Simulation summary

- wolframite-type magnesium tungstate (space group P2/c, no. 13), (100)-plane biaxial strain: +1.6%: PBE0@PBE calculated minimum direct energy gap 5.827 eV; vs experimental value: unstrained MgWO4 (wolframite, P2/c): band gap = 4.06 eV (direct, optical absorption)
- Li2PdO2 (space group Immm), -0.75% uniaxial strain along [010]: DFT-PBE calculated minimum direct energy gap 1.827 eV
- Sr2BiTaO6 (space group Pmm2, no. 25), external pressure of 2 GPa: DFT-PBEsol calculated minimum direct energy gap 2.163 eV
- zirconium silicate (space group R-3m, no. 166), external pressure of 2 GPa: HSE06@PBE calculated minimum direct energy gap 5.409 eV
- orthorhombic CsPbBr3 (space group Pnma): HSE06@PBE calculated minimum direct energy gap 3.750 eV
- LuGa2AlO6 (space group R3, no. 146): DFT-r2SCAN calculated minimum direct energy gap 4.410 eV
- rock-salt lithium bromide: HSE06@PBE calculated minimum direct energy gap 6.161 eV; vs experimental value: band gap = 7.6 eV (rock salt, mostly low-temperature values)
- cubic perovskite strontium titanate, -1% uniaxial strain parallel to [001]: DFT-r2SCAN calculated minimum direct energy gap 2.636 eV; vs experimental value: unstrained SrTiO3 (Pm-3m): smallest direct gap = 3.74 eV (photoelectrolysis quantum efficiency)
- PZT 50/50 (space group P4/mmm, no. 123), external pressure of 3 GPa: DFT-PBEsol calculated minimum direct energy gap 1.609 eV
- Mg2YTaO6 (space group P4/mmm, no. 123), lattice parameters set to Mg2ScTaO6 values: DFT-r2SCAN calculated minimum direct energy gap 0.909 eV
- ZrSiC2 (space group R3m, no. 160), +0.75% uniaxial strain parallel to [0001]: WC calculated minimum direct energy gap 0.960 eV
- MgZnW2O8 (space group P2, no. 3), (001) plane strained biaxially by +3%, remaining dimensions unchanged: DFT-PBE calculated minimum direct energy gap 3.121 eV
- Bi6Te5Se (space group P3m1): PBE+D3 (remark: doubtful: the gap is so narrow that the bands may be crossed or inverted) calculated minimum direct energy gap 0.149 eV
- zinc-blende gallium phosphide: DFT-HSE06 calculated minimum direct energy gap 2.555 eV; vs experimental value: smallest direct gap = 2.8 eV (zincblende, 0 K)
- orthorhombic ZnGeN2 (space group Pna21): WC calculated minimum direct energy gap 1.574 eV; vs experimental value: band gap = 3.4 eV (photoluminescence)
- In3GaAl2N6 (space group Cm, no. 8): rev-vdW-DF2 calculated minimum direct energy gap 0.916 eV
- Zn3InScO6 (space group R3m, no. 160), lattice parameters set to Zn3InAlO6 values: DFT-PBEsol calculated minimum direct energy gap 1.450 eV
- cinnabar-type mercury selenide (space group P3221, no. 154), lattice parameters set to HgS values: PBE+D3(BJ) (remark: doubtful) calculated minimum direct energy gap 0.624 eV; vs experimental value: unstrained HgSe (F-43m): band gap = 0.0 eV (zero-gap material)
- In3PSb2 (space group I-4m2, no. 119), (001) plane strained biaxially by +1.5%, remaining dimensions unchanged: B3LYP calculated minimum direct energy gap 0.292 eV
- AlGaN2 (space group P4/mmm, no. 123), +0.5% uniaxial strain parallel to [110]: HSE06@PBE calculated minimum direct energy gap 3.375 eV
- ScPb2NbO6 (space group Pmm2, no. 25), applied [010]–[001] shear of +3%: DFT-PBEsol (remark: doubtful: the cells may differ in a second way, such as a distortion that only some of them made, so their differences needn't come from the stated change) calculated minimum direct energy gap 2.370 eV; vs experimental value: unstrained ScPb2NbO6 (alloy, Pm-3m): band gap = 3.2 eV (optical absorption edge)
- cubic spinel zinc thioaluminate: HSE06@PBE calculated minimum direct energy gap 3.436 eV
- orthorhombic silicon disulfide, (001)-plane biaxial strain: +2.4%: r2SCAN+D4 calculated minimum direct energy gap 3.585 eV
- rhombohedral lanthanum ferrite (space group R-3c, no. 167): DFT-PBE calculated minimum direct energy gap 0.805 eV